Calculated properties

Calculations on ordered Hf₀.₅Zr₀.₅N (space group R3̄m, no. 166) with r²SCAN yield a DOS near E_F (about ±0.2 eV) of 0.300 states/eV per atom and an average Fermi velocity of 8.806 10⁵ m/s. With r²SCAN, we obtain for Ba₂TaZrO₆ (space group P4/mmm, no. 123) (at 2.5 GPa) a DOS near E_F (about ±0.2 eV) of 0.191 states/eV per atom. With WC, we obtain for L12 ScIn₃ a DOS near E_F (about ±0.2 eV) of 0.515 states/eV per atom. With r2SCAN+D4, we obtain for fluorite-type Al₂Cu a DOS near E_F (about ±0.2 eV) of 0.267 states/eV per atom and an average Fermi velocity of 11.89 10⁵ m/s. With PBE, we obtain for TiPtSi₂ (space group P2₁/m, no. 11) (+2.25% biaxial strain in the (001) plane, other dimensions held) a DOS near E_F (about ±0.2 eV) of 0.378 states/eV per atom. With PW91, we obtain for HfSi₃C₂Ge₂ (space group P3m1, no. 156) a DOS near E_F (about ±0.2 eV) of 0.274 states/eV per atom. With PBEsol, we obtain for LaZn₂GaAs (space group P4/nmm, no. 129) a DOS near E_F (about ±0.2 eV) of 0.280 states/eV per atom. Calculations on VNbO₄ (space group Cmmm, no. 65) (-2% biaxial strain in the (100) plane) with PBE yield a DOS near E_F (about ±0.2 eV) of 0.518 states/eV per atom, a spin polarization P close to the Fermi level of 82.09 %, a maximum local spin moment of 1.501 Bohr magnetons, a strain-induced change in total energy of 14.69 meV atom⁻¹ and an average in-plane normal stress (+ tensile, − compressive) of -10.68 GPa. Calculations on ordered Hf₀.₂₅Ti₀.₇₅N (space group C2/m, no. 12) (-3% biaxial strain in the (100) plane) with rev-vdW-DF2 yield a DOS near E_F (about ±0.2 eV) of 0.402 states/eV per atom. Calculations on L12 CoNi₃ (space group Pm3̄m, no. 221) with PBEsol yield a DOS near E_F (about ±0.2 eV) of 1.521 states/eV per atom, an average Fermi velocity of 2.186 10⁵ m/s, a spin polarization P close to the Fermi level of -79.36 %, a maximum local spin moment of 1.668 Bohr magnetons and a structural energy difference relative to the Cmmm form of 5.99 meV atom⁻¹. Experiment gives CoNi3 (alloy, Fm-3m) an ordered moment of 1.9 μB (for Co, neutron diffuse scattering). Calculations on HfNiSi₂ (space group Pmn2₁, no. 31) (+2.25% biaxial strain in the (001) plane) with PBEsol yield a DOS near E_F (about ±0.2 eV) of 0.299 states/eV per atom, a strain-induced change in total energy of 13.07 meV atom⁻¹ and an average in-plane normal stress (+ tensile, − compressive) of 6.466 GPa. Calculations on V₆FeNi (space group Pm3̄, no. 200) with r²SCAN yield a DOS near E_F (about ±0.2 eV) of 0.762 states/eV per atom. With PBEsol, we obtain for Sr2TiCoO6 (space group P4/mmm) (+1.5% uniaxial strain along [001]) a DOS near E_F (about ±0.2 eV) of 0.458 states/eV per atom, a spin polarization P close to the Fermi level of -88.44 % and a uniaxial stress (tension positive) of 3.037 GPa. With PBEsol, we obtain for Ag₃Cu₃Sn₂ (space group Pmm2, no. 25) (-1.5% biaxial strain in the (100) plane, other dimensions held) a DOS near E_F (about ±0.2 eV) of 0.259 states/eV per atom, a strain-induced change in total energy of 5.829 meV atom⁻¹ and an average in-plane normal stress (+ tensile, − compressive) of -3.831 GPa. Calculations on Ta3NbC4 (space group C2/m) (+0.5% uniaxial strain along [001]) with PBEsol yield a DOS near E_F (about ±0.2 eV) of 0.332 states/eV per atom. Calculations on PtCo₃SiS₂ (space group R3̄m, no. 166) with PBE yield a DOS near E_F (about ±0.2 eV) of 0.727 states/eV per atom, a spin polarization P close to the Fermi level of 6.03 % and a maximum local spin moment of 0.686 Bohr magnetons.